Calculated properties

Crystal	Symmetry	Case	Functional	Result	measured
Co3ZnF8	#10	+3% strain along the [010] axis, no transverse cell relaxation	WC	calculated band gap 0.39 eV	-
Ti2OTeCl2	#25	using the Cr2OTeCl2 cell parameters	rev-vdW-DF2	avg. NN distance r_NN 2.291 Å; mean bond length between the Ti site and its 2 nearest neighbours 2.127 Å	-
olivine LiCdPO4	-	-	PBE0@PBE	calculated minimum vertical band gap 5.928 eV	-
Ca2ZrPbO6	#123	-	GGA-PBE	bulk elastic modulus 137 GPa	-
MnFePd3Ni3	#99	-1% isotropic strain within the (001) plane	GGA-PBE	density of states within about 0.2 eV of the Fermi energy 0.677 states/eV per atom; spin polarization around the Fermi energy -36.73 %; highest spin magnetic moment among all atomic sites 3.661 μB	-
YNi2B2Ge	#139	-	GGA-PBEsol	density of states within about 0.2 eV of the Fermi energy 0.342 states/eV per atom; direction-averaged Drude plasma frequency 4.801 eV; ħω_p,ab 4.741 eV; c-axis Drude plasma frequency 4.918 eV; mean ρ_0 × λ over crystal directions 12.90 10⁻¹⁶ Ω m²; ab-plane ρ × λ 13.41 10⁻¹⁶ Ω m²	-
YLuO3	#194	-	GGA-PBEsol	V/N 14.4 Å3/atom	-
CdSnO3	#8	-	GGA-PBEsol	V/N 12.5 Å3/atom	-
AgCuSe	#63	-	PBEsol+U	lowest optical phonon frequency at Γ (imaginary shown as negative) 17.27 1/cm	-
tetragonal ZrO2	-	+2% isotropic strain within the (001) plane	GGA-PBE	strain energy 14.13 meV atom⁻¹; average in-plane stress (tensile positive) 9.858 GPa	-
Co2NiSi6	#164	at 2 GPa	optB88-vdW	V/N 12.9 Å3/atom	-
SiO2	P6422	+3% uniaxial strain along [1-100]	GGA-PBE	V/N 14.2 Å3/atom	unstrained SiO2 (P6222): volume 13.23 Å³/atom (diffraction)
ordered In0.25Ga0.75N	#8	-	GGA-PBE	calculated band gap 0.85 eV	In0.25Ga0.75N (alloy, P63mc): band gap 2.55 eV (film, 105 nm, 295 K, optical transmission)
cubic perovskite CaSnO3	#221	-	GGA-PBE	ΔE_f -2.10 eV atom⁻¹	-
AgBiCl4	-	atomically thin sheet	GGA-PBEsol	avg. NN distance r_NN 2.689 Å; vertical distance between the top and bottom atoms 3.219 Å; lattice parameter along the a axis 3.970 Å; b-axis lattice constant 7.038 Å; mean bond length between the Ag site and its 6 nearest neighbours 2.768 Å	-
L12 LuAl3	-	-	r2SCAN meta-GGA	density of states within about 0.2 eV of the Fermi energy 0.298 states/eV per atom	-